DFT results

Crystal & Space group & System & Theory & Result & lab value \\
\hline
Ag2SiO3 & P212121 & - & evGW0 from r²SCAN & minimum direct band gap (evGW0) 2.61 eV & - \\
CuHg2AlTe4 & I-4 & temperature: 300, grain: 20 & r2SCAN & κ$_L$ along the highest-κ direction at 300 K (r2SCAN, BTE) 1.24 W/mK; mean κ$_{lat}$ at 300 K with no phonon–isotope scattering (r2SCAN phonon BTE) 1.19 W/mK; 4-phonon to total scattering rate ratio for heat-carrying modes (phonon BTE, r2SCAN, 300 K) 29.2 %; phonon MFP at 50% of cumulative κ$_L$ at 300 K from the Boltzmann transport equation with r2SCAN 102.3 nm; lattice contribution to the thermal conductivity along a at 300 K (Boltzmann transport, r2SCAN functional) 1.15 W/mK; b-axis κ$_l$ at T = 300 K obtained by solving the BTE with the r²SCAN functional 1.15 W/mK & - \\
HfNi$_4$Pd intermetallic & F$\bar{4}$3m & - & r2SCAN & modulus of elasticity in shear 101 GPa; modulus of elasticity 260 GPa & - \\
Nb$_2$Ru$_3$Zn intermetallic & P$\bar{3}$m1 & - & r2SCAN & E$_{form}$ -0.41 eV/atom & - \\
MgAl$_{10}$GeN$_{12}$ & P$\bar{4}$2m & - & first-order quasi-harmonic phonons in HSE06 (with r²SCAN's k-mesh correction) & HSE06 volume at 300 K including vibrational effects 10.68 Å³ per atom; degree of cancellation of the positive part of the thermal expansion by negative-γ phonon modes at 300 K with the HSE06 hybrid functional 0.00 % & - \\
X2-Y$_2$SiO$_5$ & - & temperature: 300, grain: 1 & HSE06 & κ$_L$ along the highest-κ$_L$ direction (BTE, HSE06, 300 K) 3.96 W/mK; κ$_L$,avg (300 K, isotopically pure, BTE, HSE06) 3.83 W/mK; HSE06-BTE ratio of four-phonon to total scattering for heat-conducting modes at T = 300 K 6.6 %; phonon mean free path at 50% cumulative lattice thermal conductivity at 300 K (BTE, HSE06) 30.5 nm; 300 K lattice thermal conductivity (LTC) along a from the Peierls–Boltzmann equation using HSE06 3.94 W/mK; phononic thermal conductivity κ$_{ph}$ parallel to the crystallographic b axis at 300 K from the BTE at the HSE06 level 3.96 W/mK & thermal conductivity = 1.95 W/(m K) (polycrystal, 295 K, hot disk) \\
Al$_2$TeSe$_4$ & I4/m & - & r²SCAN+rVV10 & E$_{form}$ -0.72 eV/atom & - \\
calcium iron oxide (CaFe$_3$O$_5$) & Cmcm & (130) face & r2SCAN & WF 3.24 eV & - \\